DFT results

crystal & space group & system & functional & remark & result & lab value \\
\hline
MoReS$_4$ & Pm, monoclinic & - & PBE+D3(BJ) & - & V/N 17.0 Å³ per atom & - \\
C$_5$GeSi$_6$ & R3, rhombohedral & neutral carbon vacancy (site 3 of 3), 24-site supercell & PBEsol & doubtful: the moment doesn't fit the electron count, so bands are partly filled on this k-mesh & total spin moment m$_s$ of the cell 1.059 Bohr magnetons; largest local spin magnetic moment μ$_{spin}$ 0.076 Bohr magnetons & - \\
CoSn$_2$(101) surface & I4/mcm, tetragonal & 6.1 Å thick film & LDA & - & DOS near E$_F$ (about ±0.2 eV) 0.725 states/eV per atom & - \\
CGa$_2$O & P3m1, trigonal & - & MACE-MPA-0 (machine-learned potential) & - & bulk modulus 116 GPa & - \\
BrClCs$_2$ & R-3m, rhombohedral & - & PET-OMAD-S (machine-learned potential) & - & wavenumber of the lowest-lying optical phonon at the Brillouin zone centre (negative if imaginary) 46.37 cm-1 & - \\
C$_2$GeSi$_2$Sn & P3m1, trigonal & antimony substitutional on germanium, 1-in-9 replacement & rVV10 & doubtful: it includes the strain energy of another functional's geometry & substitution energy 1.63 eV & - \\
HgSeTe$_2$Zn$_2$(11-20) surface & P3m1, trigonal & 8.6 Å thick film & PW91 & doubtful: it includes the strain energy of another functional's geometry & surface formation energy 0.09 J m⁻² & - \\
Hf3P2 & Pnma & neutral O interstitial, 40-atom cell & PBEsol & - & maximum host-atom displacement 0.146 Å & - \\
Nb$_2$S$_2$SeTe & P3m1, trigonal & neutral sulfur vacancy (site 1 of 2), 24-site supercell & PBE+D3(BJ) & - & avg. 1NN radial relaxation around the defect (+ outward, − inward) 0.159 Å; maximum host-atom displacement 0.478 Å & - \\
Cs$_4$F$_{12}$Pb$_3$Sn & Im-3m, cubic & - & PBEsol & doubtful: the cell and its end members may not have kept one structure & mixing energy relative to CsPbF$_3$ and CsSnF$_3$ in the Pm-3m structure 0.239 meV per atom & - \\
AgAl$_9$CuIr & P4mm, tetragonal & neutral aluminum vacancy (next to 8 Al and 4 Ir), relative to the pure elements, supercell of 24 atoms & PBE & doubtful: it includes the strain energy of another functional's geometry & defect formation energy 0.09 eV & - \\
LaNb$_2$O$_8$Y & C2, monoclinic & hafnium substitutional on niobium (site 2 of 2), 1-in-4 replacement & PBE & - & total spin moment m$_s$ of the cell 0.985 Bohr magnetons; largest local spin magnetic moment μ$_{spin}$ 0.227 Bohr magnetons & - \\
MoS$_4$W & Pmmn, orthorhombic & atomically thin sheet, 1-layer-thick film & HSE06@PBE & - & theoretical smallest valence-to-conduction band gap at the same k-point 2.374 eV & bulk MoS4W (alloy, P63/mmc): smallest direct gap = 1.92 eV (80 K, reflectance) \\
Janus PtSSe & P3m1, trigonal & neutral sulfur-on-selenium antisite defect, 27-site supercell & PBE+D3(BJ) & - & avg. 1NN radial relaxation around the defect (+ outward, − inward) -0.019 Å; maximum host-atom displacement 0.033 Å & - \\
Cd$_3$O$_4$Zn(010) surface & C2/m, monoclinic & 4.9 Å thick film & r²SCAN+D4 & - & ionization potential (IP) 4.86 eV & - \\
delta′-NTi$_2$ & I4$_1$/amd, tetragonal & - & PBEsol & - & a 4.107 Å; c lattice constant 8.774 Å; density 4.926 g/cm³; avg. NN distance r$_{NN}$ 2.030 Å; minimum interatomic distance 2.030 Å & a = 4.14, c = 8.805 Å (α, tetragonal); NTi2 (P42/mnm): density = 4.913 g/cm³ (X-ray density) \\